MACE-MPA-0 (machine-learned potential) run on AgCuMgSnTe4 (No. 82) finished: elastic constant C44 = 17.19 GPa, ν_VRH = 0.351, longitudinal sound velocity vl (polycrystalline) = 3.211 km s⁻¹, transverse sound velocity vt of the polycrystalline aggregate = 1.537 km s⁻¹, θD from elastic constants = 161.1 K
DFT-HSE06 run on 4H-Ge (P63/mmc), -2.4% uniaxial strain along [11-20], other dimensions held (remark: without LO-TO splitting) finished: highest optical phonon frequency at Γ = 311 cm^-1; vs observed: unstrained Ge (diamond, Fd-3m): highest zone-centre phonon 300.7 cm⁻¹ (single crystal, 298 K, Raman scattering)
r²SCAN+SOC run on BaSrCdCl6 (Imm2) finished: electron effective mass m* = 0.77 m0
DFT-HSE06 run on Sr2LaAl9 (R-3m), on the lattice of Ca2LaAl9 finished: calculated band gap = 0.00 eV
PET-OMat-S (machine-learned potential) run on V3PdCu (I4mm) finished: incompressibility = 176 GPa
GFN1-xTB (tight binding) run on WSi5C6 (No. 156) finished: lowest optical phonon frequency at Γ (imaginary shown as negative) = 67.12 cm^-1
DFT-PBEsol run on InGeSbI6 (No. 149) finished: harmonic average of the effective mass of holes over crystal directions = 0.230 m0, modulus of rigidity (Hill average) = 5.31 GPa, Young's modulus E in the Hill approximation = 14.30 GPa, elastic constant C11 = 26.13 GPa, elastic constant C12 = 14.50 GPa
DFT-HSE06 run on TaRu5Al4 (No. 123) finished: incompressibility = 234 GPa
DFT-r2SCAN run on Ge5Si2C (No. 156), uniaxial [11-20] strain of +0.75% finished: lowest optical phonon frequency at Γ (imaginary shown as negative) = 63.02 cm^-1
DFT-PBEsol run on CaRhZn2 (No. 160) (remark: without LO-TO splitting) finished: highest optical phonon frequency at Γ = 242 cm^-1
rVV10 run on OsInOCl4 (No. 12) finished: enthalpy of formation = -0.97 eV/atom
BEEF-vdW run on NbAsS (Immm) finished: cell volume per atom = 17.9 A^3/atom
B1WC run on ordered Na2S0.5Se0.5 (No. 123) finished: calculated band gap = 3.19 eV
DFT (LDA) run on B7N6Sb (R3m) finished: density of states within about 0.4 eV of the Fermi energy = 0.064 states/eV per atom
DFT (LDA) run on Cs2ZnF5 (No. 123), (001) biaxial strain, ε∥ = +2%, ε⊥ = 0 (remark: without LO-TO splitting) finished: highest optical phonon frequency at Γ = 462 cm^-1
PET-OMAD-S (machine-learned potential) run on WN2 (No. 227), under biaxial strain of +3.6% in the (001) plane finished: cell volume per atom = 26.2 A^3/atom; vs observed: unstrained WN2 (R-3m): volume 13.18 Å³/atom (diffraction)
DFT-r2SCAN run on ordered Zn0.5Cd0.5Cl2 (No. 17) finished: static relative permittivity = 5.8
r²SCAN+rVV10 run on Mg4RhNi (No. 97) (remark: doubtful) finished: density of states within about 0.2 eV of the Fermi energy = 0.441 states/eV per atom
DFT-PBEsol run on VRu2Zn (No. 225), at p = 10 GPa finished: lowest optical phonon frequency at Γ (imaginary shown as negative) = 174.9 cm^-1
DFT-r2SCAN run on SrZn2Cl5F (No. 8) finished: calculated density = 2.756 g/cm3, average nearest-neighbor distance ⟨dNN⟩ = 2.191 Å, lattice parameter a = 13.19 Å, unit-cell edge length b = 5.065 Å, c = 9.560 Å, cell angle beta (conventional cell) = 128.5 degrees
PET-MAD-S 1.6 (machine-learned potential) run on Li2PbBr4 (C2/m) finished: incompressibility = 16 GPa
DFT-HSE06 run on ScAuGaAl4 (No. 123) finished: elastic constant C33 = 130.3 GPa, elastic constant C44 = 12.82 GPa, ν_VRH = 0.363, longitudinal sound velocity vl (polycrystalline) = 4.784 km s⁻¹, transverse sound velocity vt of the polycrystalline aggregate = 2.216 km s⁻¹, θD from elastic constants = 284.6 K
PET-OMAD-S (machine-learned potential) run on Ti4BN3 (Pm-3m) finished: modulus of rigidity (Hill average) = 166.9 GPa, Young's modulus E in the Hill approximation = 408.2 GPa, elastic constant C11 = 520.7 GPa, elastic constant C12 = 107.9 GPa, elastic constant C44 = 144.8 GPa, ν_VRH = 0.223
rVV10 run on Sn2ZrS4Se2 (No. 156) (remark: without LO-TO splitting) finished: highest optical phonon frequency at Γ = 320 cm^-1
DFT-r2SCAN run on HfSi (No. 225) finished: calculated density = 9.002 g/cm3, average nearest-neighbor distance ⟨dNN⟩ = 2.671 Å, lattice parameter a = 5.342 Å, average distance from the Si site to its 6 nearest neighbors = 2.671 Å; vs observed: HfSi (FeB type, Pnma): density 10.27 g/cm³
RPA@PBEsol run on TaCrC (P3m1) (remark: doubtful: it includes the strain energy of another functional's geometry) finished: enthalpy of formation = -0.33 eV/atom
DFT-r2SCAN run on Mg2PN3 (No. 36), uniaxial [001] strain of +1% finished: maximum first-shell P–neighbour separation r_max = 1.701 Å, average lateral strain = -0.262 %
DFT-r2SCAN run on Zn3RhGa2 (Immm) finished: density of states within about 0.2 eV of the Fermi energy = 0.327 states/eV per atom
DFT (LDA) run on cubic AlP, under biaxial strain of -1.6% in the (111) plane finished: energy relative to the unstrained structure = 6.371 meV/atom, average in-plane stress (tensile positive) = -3.225 GPa
DFT-PBEsol run on CaO (P63/mmc) finished: cell volume per atom = 13.5 A^3/atom; vs observed: CaO (Fm-3m): volume 13.92 Å³/atom (300 K, diffraction)
DFT (LDA) run on TlHI2 (No. 15) finished: enthalpy of formation = -0.51 eV/atom
HSE12s run on Ga4CN2O (No. 121), same cell size and shape as Al4CN2O finished: calculated band gap = 3.49 eV